Simulation summary

trigonal Cs3Sb2Cl9 (P321, #150) by revTPSS -> cell parameter a 7.827 Å, c 9.397 Å; vs expt.: a = 7.633, c = 9.345 Å (diffraction)
AgSbO3 (Fd-3m, #227) by revTPSS -> cell parameter a 10.327 Å; vs expt.: a = 10.32 Å (pyrochlore type, X-ray powder diffraction)
beta-FeSe (P4/nmm, #129) by HSE06+D3 (remark: D3 may have made this false; it relaxed far from the starting structure) -> cell parameter a 4.124 Å, c 4.819 Å; vs expt.: a = 3.784, c = 5.502 Å (tetragonal PbO-type)
Cs3Sb2I9 (P-3m1) by revTPSS -> cell parameter a 8.566 Å, c 10.528 Å; vs expt.: a = 8.435, c = 10.39 Å (diffraction)